{"compound": "CaGa2P2", "space_group": "P6_3/mmc", "system": "P = 2 GPa", "method": "DFT-LDA", "remark": "without LO-TO splitting", "top optical phonon [cm-1]": 338}
{"compound": "LaCu2", "space_group": "P6/mmm", "method": "r2SCAN meta-GGA", "remark": "without LO-TO splitting", "top optical phonon [cm-1]": 180}
{"compound": "HfTiC2", "space_group": "P4/mmm", "method": "PET-OMAD-S (machine-learned potential)", "remark": "without LO-TO splitting", "top optical phonon [cm-1]": 646}
{"compound": "NiAg", "space_group": "R-3m", "method": "EAM (force field)", "remark": "without LO-TO splitting", "top optical phonon [cm-1]": 225}
{"compound": "Al2InN3", "space_group": "Cmc2_1", "system": "+3% equibiaxial strain in (001), other strain components zero", "method": "MACE-MPA-0 (machine-learned potential)", "remark": "without LO-TO splitting", "top optical phonon [cm-1]": 649}
{"compound": "ordered Ge0.25Si0.75", "space_group": "P3m1", "system": "+1% biaxial strain parallel to (10-10)", "method": "DFT-LDA", "remark": "without LO-TO splitting", "top optical phonon [cm-1]": 489, "measured": "Ge0.25Si0.75 (diamond-type random alloy, Fd-3m): highest zone-centre phonon = 502 cm⁻¹ (film, 300 K, Raman scattering)"}
{"compound": "Zn2AsBr", "space_group": "R3m", "system": "+2.25% strain applied along the [11-20] axis", "method": "vdW-DF", "remark": "without LO-TO splitting", "top optical phonon [cm-1]": 246}
{"compound": "cubic BaSnO3", "space_group": "Pm-3m", "system": "-0.5% strain applied along the [111] axis", "method": "CHGNet 0.3.0 (machine-learned potential)", "remark": "without LO-TO splitting", "top optical phonon [cm-1]": 523, "measured": "BaSnO3 (cubic perovskite, Pm-3m): highest zone-centre phonon = 723 cm⁻¹ (single crystal, LO3 mode, flux-grown, far-IR spectroscopy)"}
{"compound": "CuGaBr4", "space_group": "C2/m", "method": "DFT-LDA", "remark": "without LO-TO splitting", "top optical phonon [cm-1]": 236}
{"compound": "TaWCN", "space_group": "R3m", "method": "SevenNet-0 (machine-learned potential)", "remark": "without LO-TO splitting", "top optical phonon [cm-1]": 584}
{"compound": "YH2F", "space_group": "P4/mmm", "method": "PET-MAD-S 1.6 (machine-learned potential)", "remark": "without LO-TO splitting", "top optical phonon [cm-1]": 1383}
{"compound": "BeTeO4", "space_group": "I-4", "method": "LAK", "remark": "without LO-TO splitting", "top optical phonon [cm-1]": 848}
{"compound": "ZrPtS4", "space_group": "P2/m", "system": "-1.6% biaxial strain parallel to (100)", "method": "PBE+D3(BJ)", "remark": "without LO-TO splitting", "top optical phonon [cm-1]": 348}
{"compound": "ordered Si0.75Sn0.25", "space_group": "P-4m2", "system": "+1.6% equibiaxial strain in (001), other strain components zero", "method": "GFN1-xTB (tight binding)", "remark": "without LO-TO splitting", "top optical phonon [cm-1]": 425}
{"compound": "ordered Sn0.25Si0.75C", "space_group": "Amm2", "system": "+0.8% strain applied along the [100] axis", "method": "GFN1-xTB (tight binding)", "remark": "without LO-TO splitting", "top optical phonon [cm-1]": 811}
{"compound": "BiSb7", "space_group": "R3m", "method": "MACE-MPA-0 (machine-learned potential)", "remark": "without LO-TO splitting", "top optical phonon [cm-1]": 158}
{"compound": "ZnHgSeTe", "space_group": "Pmm2", "system": "-0.5% biaxial strain in the (100) plane", "method": "SevenNet-0 (machine-learned potential)", "remark": "without LO-TO splitting", "top optical phonon [cm-1]": 159}
{"compound": "SrCuOS", "space_group": "Pmmm", "method": "SevenNet-0 (machine-learned potential)", "remark": "without LO-TO splitting", "top optical phonon [cm-1]": 382}
{"compound": "Pb3Si3C2", "space_group": "P3m1", "method": "PET-OMat-S (machine-learned potential)", "remark": "without LO-TO splitting", "top optical phonon [cm-1]": 858}
{"compound": "ScCl3", "space_group": "R-3", "method": "r2SCAN+rVV10", "remark": "without LO-TO splitting", "top optical phonon [cm-1]": 358}
{"compound": "In3P2As", "space_group": "Imm2", "method": "GFN1-xTB (tight binding)", "remark": "without LO-TO splitting", "top optical phonon [cm-1]": 340}
{"compound": "TiW3N2", "space_group": "Imm2", "method": "PET-OMat-S (machine-learned potential)", "remark": "without LO-TO splitting", "top optical phonon [cm-1]": 564}
{"compound": "hexagonal WSi2", "space_group": "P6222", "system": "-1.5% biaxial strain in the (0001) plane", "method": "MACE-MPA-0+D3(BJ) (machine-learned potential)", "remark": "without LO-TO splitting", "top optical phonon [cm-1]": 451, "measured": "WSi2 (I4/mmm): highest zone-centre phonon = 450 cm⁻¹ (film, Raman scattering)"}
{"compound": "L12 MgAg3", "system": "+0.5% biaxial strain parallel to (001)", "method": "MACE-MPA-0 (machine-learned potential)", "remark": "without LO-TO splitting", "top optical phonon [cm-1]": 195}
{"compound": "ordered LiCl0.5Br0.5", "space_group": "P3m1", "system": "+2% equibiaxial strain in (0001), other strain components zero", "method": "revPBE+D3(BJ)", "remark": "without LO-TO splitting", "top optical phonon [cm-1]": 369}
{"compound": "2H-Si0.5Ge0.5", "system": "-3% strain applied along the [11-20] axis", "method": "GFN1-xTB (tight binding)", "remark": "without LO-TO splitting", "top optical phonon [cm-1]": 347, "measured": "Si0.5Ge0.5 (diamond-type random alloy, Fd-3m): highest zone-centre phonon = 490 cm⁻¹ (film, 300 K, Raman scattering)"}
{"compound": "zinc-blende GaAs", "space_group": "F-43m", "system": "-4.5% uniaxial strain along [111]", "method": "bond-order (force field)", "remark": "without LO-TO splitting", "top optical phonon [cm-1]": 314, "measured": "unstrained GaAs (F-43m): highest zone-centre phonon = 269.1 cm⁻¹ (polycrystal, 295 K, micro-Raman)"}
{"compound": "La2PbTiO6", "space_group": "I4/m", "method": "MACE-MPA-0 (machine-learned potential)", "remark": "without LO-TO splitting", "top optical phonon [cm-1]": 703}
{"compound": "ScPb2NbO6", "space_group": "Amm2", "method": "MACE-MPA-0 (machine-learned potential)", "remark": "without LO-TO splitting", "top optical phonon [cm-1]": 696}
{"compound": "Be3ZnO3Se", "space_group": "Pm", "method": "AM05", "remark": "doubtful; without LO-TO splitting", "top optical phonon [cm-1]": 842}
{"compound": "monoclinic InSe", "space_group": "C2/m", "system": "at 1.5 GPa", "method": "PBEsol+D3", "remark": "doubtful; without LO-TO splitting", "top optical phonon [cm-1]": 224, "measured": "InSe (γ (3R), R3m) at ambient pressure: highest zone-centre phonon = 225 cm⁻¹ (single crystal, A1 nonpolar mode, Raman scattering)"}
{"compound": "GeF2", "space_group": "Fm-3m", "method": "DFT-LDA", "remark": "without LO-TO splitting", "top optical phonon [cm-1]": 270}